[r2SCAN+rVV10] Mg₃VS₄ (space group R3̄m, #166): formation energy = -1.57 eV per atom
[DFT (r2SCAN)] Hf₂Re (space group Cmcm, #63), (001) slab: work function = 4.33 eV
[r2SCAN, against HSE06's band edges] norbergite-type Al₃BO₆, substitutional F on the O site: defect's donor level, below the conduction-band bottom = 2.17 eV, defect's acceptor level, above the valence-band top = 5.39 eV, depth of F's deepest level = 2.17 eV
[r2SCAN+U] Ni₁₆Si₇PoO₃₂ (space group P4̄3m, #215): largest atomic moment = 1.71 μB, magnetisation = 0.00 T, lead of parallel spins over the best other order = -2.7 meV per magnetic atom
[DFT (r2SCAN)] Fe₄Al₃ (space group I4/mmm, #139), neutral Fe monovacancy, Fe-rich growth conditions: formation energy = 1.57 eV
[DFT (r2SCAN)] Mn₄NiSb₂ (space group I4/mcm, #140): bulk modulus = 72 GPa
[r2SCAN+D4] GaAl₂Se₃ (space group P3̄c1, #165): shear modulus = 17 GPa, Young's modulus = 43 GPa
[DFT (r2SCAN)] CeTe₂O₆ (space group P2₁/c, #14), (101̄) slab: surface energy = 0.44 J/m²
[DFT (r2SCAN)] NaLi₄CuAs₂ (space group R3̄m, #166): net magnetic moment = 0.00 μB per atom
[the study of doping limits (r2SCAN+rVV10, against HSE06's band edges)] NaLi3CdGe2TeSe6 (space group Cc): p-type doping limit above the valence-band top = 1.05 eV, n-type doping limit below the conduction-band bottom = 1.21 eV, lower doping limit = 1.05 eV
[hybrid DFT (HSE06)] Zn2NiRe2TeO14 (space group P-3): calculated band gap = 2.67 eV
[DFT (r2SCAN)] ScTi3C3N (space group R3m): shear modulus = 182 GPa, Young's modulus = 439 GPa
[DFT (r2SCAN)] TaAlB₄ (space group Immm, #71), interstitial H (remark: in a cell of 18 atoms): binding energy of one added H atom = -1.84 eV, volume that one added H atom takes up = 3.2 Å³
[PBEsol ΔSCF, scaled to measurement] vaterite calcium carbonate (space group C2/c, #15): estimated energy of Ce³⁺'s lowest 4f-5d absorption = 3.52 eV
[hybrid DFT (HSE06)] La2YScO6 (space group P21/c): calculated least direct gap = 5.85 eV
[hybrid DFT (HSE06)] LiCuGaAlS₄ (space group P222₁, #17): calculated band gap = 3.20 eV
[r2SCAN+rVV10] Rb5Gd2Sc3O10 (space group Cmcm): shear modulus = 56 GPa, Young's modulus = 141 GPa
[the study of adsorption in HSE06 (starting from r2SCAN+rVV10's structures)] wurtzite-derived Mg2SbN3 (space group Cmc21), (100) surface: adsorption energy of O by HSE06 = 1.91 eV, adsorption energy of S by HSE06 = -0.26 eV, adsorption energy of O less that of S by HSE06 = 2.17 eV
[DFT (r2SCAN)] KScOF2 (space group P4/mmm): net magnetic moment = 0.00 μB per atom
[the study of doping limits (r2SCAN, against HSE06's band edges)] LiMgZnGaTe₄ (space group I4̄, #82): p-type doping limit above the valence-band top = 0.65 eV, n-type doping limit below the conduction-band bottom = 0.86 eV, lower doping limit = 0.65 eV
[DFT (r2SCAN)] BaSmAlO₄ (space group P2₁2₁2₁, #19): formation energy = -3.41 eV per atom
[DFT (r2SCAN)] CaW₄Ru₄₅Os₆ (space group P6̄m2, #187): surface energy of the lowest termination of the easiest face = 1.14 J/m², work function of the lowest termination of the easiest face = 1.89 eV
[hybrid DFT (HSE06)] TbBiCu₂O₂S₂ (space group P4mm, #99): volume = 15.7 Å³ per atom
[DFT (r2SCAN)] Hf₈Cd₂Al₂N₅ (space group P3m1, #156): formation energy = -1.24 eV per atom
[DFT (r2SCAN)] D019 MoRh₃ (space group P6₃/mmc, #194): net magnetic moment = 0.00 μB per atom
[DFT (r2SCAN)] NaAg2Y3F12 (space group P3): volume = 12.5 Å³ per atom
[hybrid DFT (HSE06)] MgHfF₆ (space group Fm3̄m, #225): calculated band gap = 9.73 eV
[DFT (r2SCAN)] Ti₆Ru₆OsAl (space group R3̄, #148), (112̄0) slab: work function = 4.26 eV
[DFT (r2SCAN)] AlB2-type HfB2 (space group P6/mmm): volume = 9.9 Å³ per atom [lab value: volume 9.90 Å³/atom (diffraction)]
[DFT (r2SCAN)] Bi2Ge2O7 (space group Fd-3m): shear modulus = 87 GPa, Young's modulus = 228 GPa
[DFT (r2SCAN)] Ni₅Pt₄ (space group I4/mmm, #139): energy of the cheapest swap of two unlike atoms = -0.16 eV
[r2SCAN+rVV10] Mg₂Ga₄O₂S₅Cl₂ (space group P3m1, #156), (0001) slab (remark: from the mean of two unlike faces; the crystal distorts in a learned potential): semilocal electron affinity = 5.20 eV, semilocal ionisation energy = 7.04 eV